DFT results

MgGeS$_{3}$ (R$\bar{3}$); PBEsol; density 3.413 g/cm³; mean distance to the nearest neighbour 2.410 Å; lattice constant a 6.172 Å; lattice constant c 17.09 Å; mean distance from the S site to its 4 nearest neighbours 2.490 Å
rock-salt InN (Fm-3m); PET-OMAD-S (machine-learned potential); Poisson's ratio (Hill average) 0.257; longitudinal speed of sound in a polycrystal 5.988 km/s; transverse speed of sound in a polycrystal 3.424 km/s; elastic Debye temperature 487.1 K [measured: InN (P63mc): Debye temperature 660 K (calorimetric, fit over narrow temperature range, heat capacity Debye fit)]
B2 NiAl (Pm-3m); PBE; volume 12.1 Å³ per atom [measured: volume 11.96 Å³/atom (diffraction)]
CaAl2Si2-type BaMg2As2 (P-3m1); PBEsol (remark: without LO-TO splitting); top optical phonon 266 cm⁻¹
2H-SiC (P6$_{3}$mc), +2% biaxial strain parallel to (0001); PBEsol; bulk modulus 193 GPa [measured: unstrained SiC (phase not stated): bulk modulus 217 GPa (ceramic, hot-pressed)]
ordered MoAs$_{0.5}$P$_{0.5}$ (P$\bar{6}$m2); PET-MAD-S 1.6 (machine-learned potential); bulk modulus 182 GPa
body-centered cubic Sr; PBEsol; volume 51.0 Å³ per atom [measured: Sr (Fm-3m): volume 56.32 Å³/atom (diffraction)]
SnF$_{4}$ (I4/mmm); PBE+D3(BJ); calculated band gap 3.14 eV
CrB-type TaB; r2SCAN; volume 11.2 Å³ per atom [measured: volume 11.21 Å³/atom (diffraction)]
alpha-GeTe (R3m), +2% equibiaxial strain in (0001), other strain components zero; revPBE; calculated band gap 0.63 eV [measured: unstrained GeTe (R3m): optical gap 0.5 eV]
TiTaMo$_{2}$ (Fm$\bar{3}$m); PET-MAD-S 1.6 (machine-learned potential); shear modulus (Hill average) 47.33 GPa; Young's modulus (Hill average) 130.1 GPa; elastic constant C11 251.9 GPa; elastic constant C12 133.8 GPa; elastic constant C44 40.81 GPa; Poisson's ratio (Hill average) 0.375
Cd4SeS3 (Cm); Stillinger-Weber (force field); volume 25.5 Å³ per atom
Zn$_{3}$NSb (Pm$\bar{3}$m); PBE+D3(BJ); density of states within about 0.2 eV of the Fermi level 0.241 states/eV per atom
ordered Sc$_{0.5}$In$_{0.5}$N (R3m); PBEsol; calculated smallest direct gap 1.333 eV
cubic Mg$_{2}$Si; PBEsol; lowest optical phonon at the zone centre (negative if imaginary) 260.8 cm⁻¹; mean lattice thermal conductivity at 300 K 10.40 W/(m K); mean lattice thermal conductivity at 300 K with a single isotope of each element 11.02 W/(m K) [measured: thermal conductivity 7.9 W/(m K) (300 K)]
rock-salt ZrC (Fm-3m); PBE; density of states within about 0.4 eV of the Fermi level 0.166 states/eV per atom
Ge2SiC (P-4m2), +1.5% biaxial strain in the (001) plane; PET-OMat-S (machine-learned potential); volume 17.1 Å³ per atom
B1 SrS, P = 6 GPa; HSE06; calculated smallest direct gap 3.703 eV [measured: SrS (NaCl type, Fm-3m) at ambient pressure: smallest direct gap 4.83 eV (single crystal, 2 K, direct gap at X point)]
strontiofluorite (SrF$_{2}$), P = 20 GPa; SCAN; volume 13.5 Å³ per atom [measured: SrF2 (Fm-3m) at ambient pressure: volume 16.26 Å³/atom (diffraction)]
AlBP$_{2}$ (P$\bar{4}$m2), -0.75% biaxial strain parallel to (110); PBEsol; calculated band gap 0.44 eV
GaBP$_{2}$ (R3m), +4.5% axial strain in the [11$\bar{2}$0] direction; PBEsol on HSE06 bands+SOC; electron mobility at 300 K (mean over directions) 224.1 cm²/(V s); electron mobility at 300 K (along the stress) 415.4 cm²/(V s); electron mobility at 300 K (across the stress, on average) 128.4 cm²/(V s); hole mobility at 300 K (mean over directions) 585.5 cm²/(V s); hole mobility at 300 K (along the stress) 411.7 cm²/(V s); hole mobility at 300 K (across the stress, on average) 672.5 cm²/(V s)
cassiterite (SnO$_{2}$), -3% biaxial strain parallel to (001); MACE-MPA-0+D3(BJ) (machine-learned potential); lowest optical phonon at the zone centre (negative if imaginary) 56.22 cm⁻¹
Ga3AlP4 (P-4m2); PBE; calculated band gap 1.62 eV
O3-NaCoO2 (R-3m), at 2.5 GPa; PBEsol; lowest optical phonon at the zone centre (negative if imaginary) 207.5 cm⁻¹; mean lattice thermal conductivity at 300 K 38.75 W/(m K); lattice thermal conductivity across the c axis at 300 K 50.75 W/(m K); lattice thermal conductivity along the c axis at 300 K 14.76 W/(m K); mean lattice thermal conductivity at 300 K with a single isotope of each element 38.78 W/(m K) [measured: NaCoO2 (R-3m) at ambient pressure: thermal conductivity 37 W/(m K) (in the basal plane, 300 K)]